First-principles data

compound; space group; case; lab value; theory; remark; result
SrCaAuP; F-43m, No. 216; -; -; rSCAN; -; atomic volume 25 Å^3/atom
NaSrCdBi; F-43m; -; -; HSEsol; doubtful: the gap is so narrow that the bands may be crossed or inverted; theoretical direct gap Eg,dir 0.116 eV
TaGaSeCl4; C2, No. 5; uniaxial strain ∥ [100]: -3%, transverse dimensions constant; -; M05-2X; -; theoretical bandgap energy 4.7 eV
InBSb2; P-4m2, No. 115; -1% uniaxial strain parallel to [100]; -; r²SCAN+D4; -; theoretical bandgap energy 0.0 eV
SiGe3O8; P-4, No. 81; +2.4% equibiaxial strain in (001), other strain components zero; -; MACE-MPA-0 (machine-learned potential); -; minimum optical phonon frequency ω_min at the Γ point (imaginary modes negative) 36.58 cm^-1
Ag4TiTe4; I-42m, No. 121; -; -; BLYP; -; atomic volume 33 Å^3/atom
Rb3VSe4; I-43m, No. 217; -; -; DFT (r2SCAN); -; conduction-band effective mass 1.20 m_0
Mg3Nb2O8; C2/m, No. 12; -; -; hybrid DFT (HSE06); -; "length of lattice vector a 10.45 Å; b-axis lattice constant 6.084 Å; c-axis lattice parameter 5.179 Å; mass per unit volume 4.189 g/cc; average nearest-neighbor distance ⟨dNN⟩ 1.901 Å; angle β between the conventional lattice vectors a and c 111.4 degrees"
inverse Heusler Fe2CoGe; -; -; a = 5.76 Å (polycrystal, 295 K, X-ray diffraction); DFT (r2SCAN); -; "length of lattice vector a 5.693 Å; mass per unit volume 8.755 g/cc; average nearest-neighbor distance ⟨dNN⟩ 2.465 Å"
KRb3Li2Bi2; Pm; -; -; HISS; -; conduction-band effective mass 0.15 m_0
Pt4AlGa3Ge4; P-43m, No. 215; -; -; CHGNet 0.3.0 (machine-learned potential); -; atomic volume 18 Å^3/atom
Ca3SnSe4; P4/mmm, No. 123; (001) biaxial strain, ε = -1.6%; -; DFT (LDA); -; theoretical bandgap energy 0.3 eV